First-principles data

With HSE06 with spin-orbit coupling, we obtain for Rb2Te2 (Pbam) an excess of the least direct gap over the band gap by HSE06 with spin-orbit coupling of 0.08 eV and a narrowing of HSE06's band gap by spin-orbit coupling of 0.05 eV.
Calculations on B3Li2N3Se (P321) with r²SCAN yield a net magnetic moment of 0.0 μB per atom.
With r²SCAN, we obtain for Ca2Ir2Si (C2/c) a density of 8.11 g/cm³, an energy above competing phases of -87 meV/atom, a cohesive energy of 5.42 eV/atom and a states at Fermi level of 0.23 per eV per atom.
With r²SCAN+D4, we obtain for Cl3OP (P21/c) a density of 2.04 g/cm³ and an energy above competing phases of 7 meV/atom.
With r²SCAN, we obtain for AuCdSn (P-3m1) a formation energy of -0.1 eV per atom.
Calculations on Cl2O8Sr (C2/m) with r²SCAN yield a net magnetic moment of 0.0 μB per atom.
Calculations on CrF7KMo (Cm) with r²SCAN+U yield a net magnetic moment of 0.0 μB per atom.
With HSEsol, we obtain for SrHI (P4/nmm) a volume of 26 Å³ per atom. When SrHI (P4/nmm) is measured, the volume is 26.91 Å³/atom (diffraction).
With r²SCAN, we obtain for F3H6N (Imm2) a density of 1.50 g/cm³, an energy above competing phases of 22 meV/atom and a cohesive energy of 3.39 eV/atom.
Calculations on Ba2VF6 (I4/mmm) with r²SCAN+U yield a largest atomic moment of 2.22 μB, a magnetisation of 0.00 T and a lead of parallel spins over the best other order of -24 meV per magnetic atom.
Calculations on Cs2I4Ni (Cmcm) with r²SCAN+rVV10 yield a theoretical least direct gap of 1.56 eV.
Calculations on CsSbAsF7 (P21) with r²SCAN+D3 yield a density of 4.07 g/cm³ and an energy above competing phases of 38 meV/atom.
With r²SCAN, we obtain for CuHfLiP2 (P3m1) a shear modulus of 71 GPa and a Young's modulus of 174 GPa.
Calculations on AgNiTi4 (P4/mmm) with r²SCAN yield a volume of 16 Å³ per atom.
With r²SCAN, we obtain for HgO6Pb2W (P-1) a net magnetic moment of 0.0 μB per atom.
With r²SCAN+U, we obtain for Cr3F7 (P21/m) a largest atomic moment of 2.92 μB, a magnetisation of 0.00 T and a lead of parallel spins over the best other order of -59 meV per magnetic atom.
Calculations on Ca2Li4RbSb3 (R-3m) with r²SCAN yield a volume of 27 Å³ per atom.
With HSE06, we obtain for Al2Cl7Cu (P-421m) a theoretical least direct gap of 4.53 eV.
Calculations on BeCsLiTe2 (Cmme) with r²SCAN+rVV10 yield a net magnetic moment of 0.0 μB per atom.
With r²SCAN, we obtain for Ag2Rb2SiTe4 (Ibam) an electronic permittivity of 6.16.
Calculations on LaB3O6 (P1) with r²SCAN yield a formation energy of -2.9 eV per atom.
With r²SCAN+rVV10, we obtain for AgGeLi3 (P63mc) a density of 4.25 g/cm³, an energy above competing phases of 50 meV/atom, a cohesive energy of 2.68 eV/atom and a states at Fermi level of 0.25 per eV per atom.
With PBE, we obtain for AsFeTi (Pnma) a volume of 14 Å³ per atom.
With HSEsol, we obtain for chalcopyrite ZnGeP2 (I-42d) a theoretical band gap of 1.8 eV. In experiments on it, the band gap is 2.2 eV (chalcopyrite, 298 K).